Simulation summary

r2SCAN+D4 run on In₆Al₂P₅As₃ (P1, no. 1), neutral point defect Vac_As (next to 1 Al and 3 In), 32-atom cell, from the pure elements (remark: doubtful: it includes the strain energy of another functional's geometry) finished: formation enthalpy = 3.3 eV
BEEF-vdW run on Ti₂WGe₂ (P4/mbm, no. 127) (remark: doubtful: it includes the strain energy of another functional's geometry) finished: formation energy = -0.4 eV per atom
HSE06 run on GdRu₂B₂ (Fddd, no. 70) finished: net magnetization = 1.4 μB per atom
r²SCAN run on Sr2CoNbO6 (Fm-3m), Hf substituting for Nb, 1 in 4 (remark: doubtful: the cells may be in different spin or electronic states, so their differences needn't come from the stated change) finished: lattice constant a = 7.929 Å, mean dopant-site bond length (CN = 6) = 2.055 Å, volumetric strain based on volume per atom = 6.604 %
HSE06 run on BaAgSi (Immm, no. 71), neutral point defect Vac_Ba, 24-atom cell, from the pure elements (remark: doubtful: it includes the strain energy of another functional's geometry) finished: formation enthalpy = 2.9 eV
r2SCAN0 run on Pb₂TiSnO₆ (R3, no. 146) finished: calculated max. energy gap near E_F = 4.606 eV, calculated occupied-unoccupied gap = 4.606 eV
HSE06 run on Sc₂Pt₃Sn (P3̄m1, no. 164), point defect Pb_Sn, 1 in 6 finished: DOS within ~0.4 eV of E_F = 0.379 states/eV per atom
HSE06 run on ThP₂S₆ (P4₂/m, no. 84) (remark: doubtful: it includes the strain energy of another functional's geometry) finished: formation energy = -1.0 eV per atom
r2SCAN+SOC run on YScSb₂ (R3̄m, no. 166), point defect Ge_Sb, 1 in 14 finished: DOS within ~0.4 eV of E_F = 0.173 states/eV per atom
DD-PBE0 run on Gd₂O₃ (Ia3̄, no. 206), point defect Hf_Gd (site 1 of 2), 1 in 16 finished: calculated occupied-unoccupied gap = 0.000 eV
PBEsol run on CsK₂Br₃ (Immm, no. 71), (010) facet, 13.7 Å film finished: calculated E_gap = 4.3 eV
HSE06+D3(BJ) run on Fe₃GeTe₂ (P6₃/mmc, no. 194), 2D sheet, 1 layer finished: DOS within ~0.2 eV of E_F = 0.241 states/eV per atom, spin polarisation near the Fermi level = -1.59 %, highest spin magnetic moment among all atomic sites = 3.175 μ_B
HSE12s run on Hf₃Cu₄Si₄ (C2/m, no. 12), point defect As_Si (3-fold site), 1 in 12 finished: DOS within ~0.4 eV of E_F = 0.323 states/eV per atom
r²SCAN run on SrZnO₂ (Pna2₁, no. 33), (010) facet, 10.8 Å film (remark: doubtful: it includes the strain energy of another functional's geometry) finished: surface energy = 0.7 J/m2
HISS run on Mn₂NiO₈ (P3̄, no. 147), 2D sheet, 3 layers finished: highest spin magnetic moment among all atomic sites = 1.674 μ_B
DD-RSH-CAM run on Sr₃WO₆ (P2₁/c, no. 14) finished: calculated max. energy gap near E_F = 6.061 eV, calculated occupied-unoccupied gap = 6.061 eV
r2SCAN+rVV10 run on RuNi₃Al₄ (P4/mmm, no. 123), (110) facet, 4.2 Å film finished: E_vac − E_F = 4.9 eV
r2SCAN+rVV10 run on Ni3CuAl2 (P4/mmm), (110) surface, 8.2 Å film finished: DOS within ~0.2 eV of E_F = 0.491 states/eV per atom
HSE06 run on Mn₂AlO₆ (P3̄1m, no. 162), (101̄0) facet, 16.3 Å film (remark: doubtful) finished: calculated E_gap = 0.4 eV
r²SCAN run on SnSTe (R3m), Ga substituting for Sn (3-fold site), 1 in 8 finished: DOS within ~0.4 eV of E_F = 0.287 states/eV per atom
TM run on Au₅Sn (R32, no. 155), point defect Zr_Sn, 1 in 4 (remark: doubtful: the cell isn't fully relaxed) finished: substitutional energy = -1.2 eV
r²SCAN run on V₆Cr₇ (R3̄m, no. 166), point defect Mo_V (15-fold site), 1 in 24 finished: DOS within ~0.4 eV of E_F = 0.974 states/eV per atom
HSE06 run on VAlO3 (P21/m) (remark: not the ground state) finished: lattice constant a = 5.020 Å, lattice parameter b = 3.123 Å, c = 7.115 Å, mass density = 3.869 g/cc, average nearest-neighbor distance = 1.851 Å, angle β between the conventional lattice vectors a and c = 104.3 °
r²SCAN run on Pb₂CdSe₂Te (Immm, no. 71), neutral point defect Se_Cd, 30-atom cell finished: average outward relaxation of the first-neighbor shell around the defect = 0.022 Å, maximum host-atom displacement = 0.448 Å
r²SCAN run on Y₅P₄Sb (R3̄m, no. 166), (112̄0) facet, 4.0 Å film finished: surface energy = 1.2 J/m2
TASK run on Mg₄TiIn (Amm2, no. 38) finished: net magnetization = 0.5 μB per atom
HSE06 run on CoPtNi₃Al₃ (P4mm, no. 99), (110) facet, 10.0 Å film finished: calculated E_gap = 0.0 eV
r²SCAN run on chalcopyrite AgGaTe₂, point defect Co_Ag, 1 in 10 finished: lattice constant a = 6.325 Å, c = 12.20 Å, mean dopant-site bond length (CN = 4) = 2.599 Å, volumetric strain based on volume per atom = -0.625 %
r²SCAN run on Zr₅Te₄ (I4/m, no. 87), point defect Mg_Zr (7-fold site), 1 in 15 finished: lattice constant a = 10.85 Å, c = 3.922 Å, mean dopant-site bond length (CN = 7) = 3.007 Å, volumetric strain based on volume per atom = 0.758 %
LDA run on BaAuGe (P6̄m2, no. 187), (112̄0) facet, 6.7 Å film finished: DOS within ~0.2 eV of E_F = 0.771 states/eV per atom
r²SCAN run on TaNO (C2/m, no. 12) finished: volume per atom = 14 A^3/atom [lab value: volume 13.51 Å³/atom (diffraction)]
r²SCAN run on TiMoAlC (P6₃mc, no. 186) finished: DOS within ~0.2 eV of E_F = 0.436 states/eV per atom